First-principles data

r2SCAN+rVV10 run on rhombohedral C60 polymer (carbon) in R3̄m finished: volume per atom = 10 Å^3/atom; vs measured: volume = 9.95 Å³/atom (diffraction)
r²SCAN run on orthorhombic Mn₂Ge in Pnma finished: volume per atom = 15 Å^3/atom
r²SCAN run on orthorhombic Ni₃In₆Pb in Pmmn finished: volume per atom = 20 Å^3/atom
r²SCAN run on Bi16Ti15SiO56 in P-1 finished: volume per atom = 13 Å^3/atom
r2SCAN+rVV10 run on orthorhombic Cs₂AgNbS₄ in Fddd finished: volume per atom = 32 Å^3/atom; vs measured: volume = 32.21 Å³/atom (diffraction)
r2SCAN+rVV10 run on orthorhombic GdIrGe in Pnma finished: volume per atom = 19 Å^3/atom
r²SCAN run on orthorhombic La₂Zn₅Al in Amm2 finished: volume per atom = 20 Å^3/atom
r²SCAN run on orthorhombic Tl₂TiO₃ in Pnma finished: volume per atom = 19 Å^3/atom
r²SCAN run on trigonal Hf₂Zr₃N₄ in P3̄m1 finished: volume per atom = 13 Å^3/atom
r²SCAN run on cubic UAl₃ (uranium trialuminide) in Pm3̄m finished: volume per atom = 20 Å^3/atom; vs measured: volume = 19.23 Å³/atom (diffraction)
r2SCAN+rVV10 run on orthorhombic C₄H₂O₃ in P2₁2₁2₁ finished: volume per atom = 11 Å^3/atom; vs measured: volume = 11.48 Å³/atom (130 K, diffraction)
HSE06 run on post-titanite CaGe₂O₅ finished: volume per atom = 11 Å^3/atom; vs measured: CaGe2O5 (P1): volume = 11.28 Å³/atom (diffraction)
r2SCAN+rVV10 run on tetragonal Nb₃B₂ in P4/mbm finished: volume per atom = 13 Å^3/atom
r2SCAN+rVV10 run on tetragonal Sb₃O₂Se₃ in I4/mmm finished: volume per atom = 21 Å^3/atom
r²SCAN run on fergusonite praseodymium orthoniobate finished: volume per atom = 14 Å^3/atom
r²SCAN run on orthorhombic SrZnAl in Pnma finished: volume per atom = 24 Å^3/atom
r²SCAN run on HgZn3S4 in Pmn21 finished: volume per atom = 21 Å^3/atom
B3LYP run on monoclinic In₈TiSi₇O₂₈ in Cm, treated as non-magnetic finished: volume per atom = 12 Å^3/atom
r²SCAN run on Co8Rh15MoS32 in R-3m finished: volume per atom = 17 Å^3/atom
r²SCAN run on rhombohedral Zr₃₅Ti₃₆NiAl₃₆ in R3̄m finished: volume per atom = 18 Å^3/atom
HSE06 run on orthorhombic BaSr₄U₃O₁₄ in Cmce finished: volume per atom = 16 Å^3/atom
r2SCAN+rVV10 run on Suzuki-type Na₆CdCl₈ finished: volume per atom = 23 Å^3/atom
r²SCAN run on orthorhombic YRh₄Ge₂ in Pnma finished: volume per atom = 16 Å^3/atom
rev-vdW-DF2 run on orthorhombic ScInTe₃ in Cmc2₁ finished: volume per atom = 33 Å^3/atom